DFT results

GGA-PBE run on monoclinic LaNbO4, +3% (001) biaxial strain, out-of-plane dimension fixed finished: theoretical direct band gap = 3.893 eV [measured: unstrained LaNbO4 (monoclinic fergusonite, C2/c): band gap = 4.35 eV (powder, UV-vis diffuse reflectance)]